We ran PBEsol+DMFT on PdCl3F (Cm, monoclinic) and found that its largest lasting magnetic moment of any d shell in the paramagnetic regime is 0.049 μ_B and its maximum equal-time d-shell moment is 1.099 μ_B.
We ran DFT-PBEsol on YNiSb (F-43m, cubic) and found that its min. optical phonon freq. at Γ (imag. as negative) is 172.9 cm⁻¹ and its double refraction (n_e − n_o) is 0.000.
When Cs2PdClBr3 (Amm2, orthorhombic) is calculated with GW (G0W0@r2SCAN), the calculated band gap is 4.03 eV.
We ran DFT-PBEsol on Ti4Co3Cu (Pmmm, orthorhombic) and found that its net magnetic moment μ is 0.10 Bohr magnetons per atom.
When PbN3Cl (P21/m) is calculated with DFT-PBEsol (remark: without LO-TO splitting), the highest phonon wavenumber at q = 0 (without LO–TO splitting) is 2085 cm⁻¹.
When Ba2CaSeO6 (Fm-3m, cubic) is calculated with DFT (LDA), the maximum phonon frequency at Γ (simulation cell) is 729.7 cm⁻¹.
We ran DFT-HSE06 on L12 TaRh3 (under uniaxial strain of -2.4% in the [110] direction) and found that its cell volume per atom is 14.1 Å³/atom. Experiment gives unstrained TaRh3 (Pm-3m) a volume of 14.38 Å³/atom (diffraction).
We ran r2SCAN+D3(BJ) on GaAsO4 (F-43m, cubic) and found that its cell volume per atom is 21.1 Å³/atom. Experimentally, GaAsO4 (P3121) has a volume of 13.61 Å³/atom (173 K, diffraction).
When fluorite-type NiSi2 (ε_biax = +1.2% in the (111) plane) is calculated with DFT-PBEsol, the in-plane ρλ product is 12.08 10⁻¹⁶ Ω m², the ρ_0λ along c is 13.89 10⁻¹⁶ Ω m², the E_strain is 3.098 meV/atom and the direction-averaged in-plane stress σ_ip (positive for tension) is 3.161 GPa.
When SrFeCoSi2 (I-4m2, tetragonal) is calculated with PET-OMat-S (machine-learned potential), the G_VRH is 61.71 GPa, the Young's modulus (Voigt–Reuss–Hill average) is 144.3 GPa, the elastic modulus C11 is 199.7 GPa, the elastic modulus C12 is 45.51 GPa, the elastic modulus C13 is 38.99 GPa and the elastic modulus C33 is 77.19 GPa.
When K2NaAuF6 (Fm-3m) is calculated with SevenNet-0 (machine-learned potential), the cell volume per atom is 16.8 Å³/atom.
We ran r2SCAN+D3(BJ) on Li2H6PtO6 (P-3) (-1.5% biaxial strain in the (0001) plane) and found that its cell volume per atom is 7.1 Å³/atom.
When SrN3Cl (P21/m, monoclinic) is calculated with DFT-PBEsol, the average high-frequency dielectric constant is 3.330 and the mean long-wavelength refractive index is 1.825.
When Hf3Ta2NbC6 (P-3m1) (on the lattice of Ti3Ta2NbC6) is calculated with DFT (LDA), the DOS near E_F (about ±0.4 eV) is 0.258 states/eV per atom.
We ran N12 on HgPbS2 (P-4m2) (at 1.5 GPa) and found that its calculated minimum direct band gap is 1.187 eV.
We ran DD-r2SCANH on BaCd2O3 (P-3m1, trigonal) and found that its calculated minimum direct band gap is 2.788 eV.